DFT-PBEsol gives Ag₃In₈Ga (P422, #89) (wavelength: 633, thickness: 10) a mean absorption of a small sphere in water from 400 to 700 nm of 6.1 μm² per μm³, a mean absorption of a small sphere in water from 700 to 1350 nm of 1.3 μm² per μm³ and a mean ε2 of the transitions between bands from 800 to 2500 nm of 81.2.
DFT-r2SCAN gives LiSc3As2TeS (P21/m) a density of 4.32 g/cm³, an energy above competing phases of 34 meV/atom, a cohesive energy of 4.70 eV/atom and a states at Fermi level of 0.07 per eV per atom.
DFT-PBEsol predicts that LaTl2 (P63/mmc) has a formation energy of -0.38 eV per atom.
DD-RSH-CAM predicts that C₂H₂B₃N₃ (R3m, #160) has a calculated excess of the least direct gap over the band gap by DD-RSH-CAM of 0.42 eV.
DFT-r2SCAN gives a (0001)-oriented surface of Co₅Pt (R3̄m, #166) a work function of 5.03 eV.
DFT-r2SCAN gives K₄TeO₅ (I4, #79) a formation energy of -1.60 eV per atom.
DFT-r2SCAN predicts that Sc₂GaSi (P2₁/m, #11) has a calculated band gap of 0.00 eV.
MPB, on r2SCAN with the gap of HSE06 gives ZrGeO4 (I41/a) a shortest wavelength at which a waveguide's dispersion is anomalous of 525 nm.
DFT-r2SCAN gives hexagonal ZnTiO₃ a net magnetic moment of 0.00 μB per atom.
DFT-r2SCAN predicts that MgNb₂Co₃Sb₃ (Imm2, #44) has a volume of 17.5 Å³ per atom.
DFT-HSE06 gives Ga₂GeSe (I4̄2d, #122) a calculated band gap of 1.28 eV.
DFT-r2SCAN predicts that Li2MgAl (F-43m) has a phonon-limited resistivity at 300 K along the best direction in r2SCAN of 7.77 μΩ cm, a ratio of the highest to the lowest resistivity by direction in r2SCAN of 1.00, a phonon-limited resistivity at 77 K by Ziman's formula in r2SCAN of 0.86 μΩ cm, a rise of the phonon-limited resistivity with temperature at 300 K in r2SCAN of 0.394 % per K, a Drude lifetime of the electrons at 300 K in r2SCAN of 15.8 fs and a plasma energy in r2SCAN of 6.31 eV.
isotropic Eliashberg theory in r2SCAN gives TiNb4MoSn2 (P-4m2) a superconducting temperature by isotropic Eliashberg theory of 23.7 K.
DFT (LDA) gives Hf₂RhIr (Cmcm, #63) a net magnetic moment of 0.00 μB per atom.
DFT-r2SCAN predicts that YGeH (Cmcm, #63) (spin-orbit: if heavy) has a phonon-limited resistivity at 300 K along the best direction in r2SCAN, with any correction for spin-orbit coupling of 18.80 μΩ cm, a ratio of the highest to the lowest resistivity by direction in r2SCAN, with any correction for spin-orbit coupling of 2.07, a phonon-limited resistivity at 77 K by Ziman's formula in r2SCAN, with any correction for spin-orbit coupling of 4.24 μΩ cm, a rise of the phonon-limited resistivity with temperature at 300 K in r2SCAN, with any correction for spin-orbit coupling of 0.407 % per K, a Drude lifetime of the electrons at 300 K of 14.2 fs and a plasma energy in r2SCAN of 3.47 eV.
DFT-r2SCAN gives HfTi₂O₆ (P4₂/mnm, #136) a density of 6.16 g/cm³, an energy above competing phases of 41 meV/atom and a cohesive energy of 7.09 eV/atom.
DFT-r2SCAN gives SrIrO₃ (R3̄, #148) (remark: the magnetic order is undecided) a largest atomic moment of 0.45 μB, a magnetisation of 0.00 T, a size of the spin polarisation at Fermi level of 0.00 % and a lead of parallel spins over the best other order of -1 meV per magnetic atom.
DFT-r2SCAN predicts that AgGaSeS (Cc, #9) has an electron-phonon coupling λ with 0.1 holes per atom in r2SCAN of 0.38, a logarithmic mean energy of the phonons that couple with 0.1 holes per atom in r2SCAN of 9.9 meV, a superconducting temperature by anisotropic theory with 0.1 holes per atom in r2SCAN of 0.3 K and a superconducting temperature with 0.1 holes per atom in r2SCAN of 0.3 K.
DFT-r2SCAN gives a (123̄1)-oriented surface of VMo₂ (P3̄m1, #164) a surface energy of 3.23 J/m².
r2SCAN+rVV10 gives a (1̄ 1 1)-oriented surface of LiMoOBrF₄ (P1, #1) (remark: may be polar) a surface energy of 0.36 J/m².
AMSET without the carriers' screening of phonons (r2SCAN's bands fitted to HSE06's, with spin-orbit coupling) predicts that Pd₃SnO₈ (P2₁/c, #14) has a mobility of electrons at 900 K by AMSET of 6 cm²/(V s), a peak power factor with electrons at 900 K by AMSET of 22.3 μW/(cm K²), a Seebeck coefficient with 10¹⁹ electrons per cm³ at 900 K by AMSET of -539 μV/K, a peak figure of merit with electrons at 900 K for an assumed lattice of 1.03, a mobility of electrons at 900 K by AMSET along the second-best axis of 8 cm²/(V s) and a rate at which polar phonons scatter electrons in the pure crystal at 900 K of 102.1 per ps.
r2SCAN+rVV10 predicts that GaAl2Sb3 (I-4m2) has a net magnetic moment of 0.00 μB per atom.
r2SCAN+rVV10 gives a (202̄1)-oriented surface of ScZrTi (P6̄m2, #187) a surface energy of 1.78 J/m².
r2SCANh gives HgTi₂O₅ (P1̄, #2) a calculated band gap of 3.85 eV.
DD-RSH-CAM with spin-orbit coupling gives brannerite-type CdV₂O₆ a calculated band gap of 4.63 eV.
r2SCAN+U gives CaCo₆O₁₂ (C2/m, #12) (temperature: 300) (remark: without scattering by spins) a lattice thermal conductivity in its best direction at 300 K by the Boltzmann equation in r2SCAN+U of 46.48 W/(m K), a mean lattice thermal conductivity with one isotope of each element at 300 K by the Boltzmann equation in r2SCAN+U of 29.12 W/(m K), a lattice thermal conductivity along a at 300 K by the Boltzmann equation in r2SCAN+U of 4.54 W/(m K), a lattice thermal conductivity along b at 300 K by the Boltzmann equation in r2SCAN+U of 37.03 W/(m K) and a lattice thermal conductivity along c at 300 K by the Boltzmann equation in r2SCAN+U of 46.47 W/(m K).
Boltzmann equation in r2SCAN predicts that CuHg₂AlTe₄ (I4̄2m, #121) (temperature: 300) has a mean lattice thermal conductivity at 300 K by the Boltzmann equation in r2SCAN of 1.51 W/(m K), a lattice thermal conductivity in its worst direction at 300 K by the Boltzmann equation in r2SCAN of 1.06 W/(m K), a ratio of the best direction's lattice thermal conductivity to the worst's at 300 K by the Boltzmann equation in r2SCAN of 1.64, a mean width of the phonons, as a share of their frequency, at 300 K by the Boltzmann equation in r2SCAN of 3.99 % and a share of the lattice thermal conductivity that is tunnelling between modes at 300 K by the Boltzmann equation in r2SCAN of 5.61 %.
r2SCANh, of the electrons alone, at long wavelengths gives CuTa₃O₈ (Pmma, #51) a birefringence of 0.207 and a refractive index of 2.274.
r2SCAN with the coupling to phonons predicts that YSc₂Zr₂N₅ (R3̄m, #166) (spin-orbit: if heavy) has a Sommerfeld coefficient γ in r2SCAN, with any correction for spin-orbit coupling of 6.57 mJ/(mol K²).
DFT-r2SCAN predicts that LiFeAs (P4/nmm, #129) has a volume of 15.7 Å³ per atom. Measurements on it find a volume of 14.94 Å³/atom (100 K, diffraction).
DFT-r2SCAN gives a (1 3 1)-oriented surface of Nb₆C₅H (C2/m, #12) a work function of 3.54 eV.
DFT-PBEsol predicts that a (0001)-oriented surface of Li₂In₃Ge₃ (P3̄m1, #164) has a work function of 3.51 eV.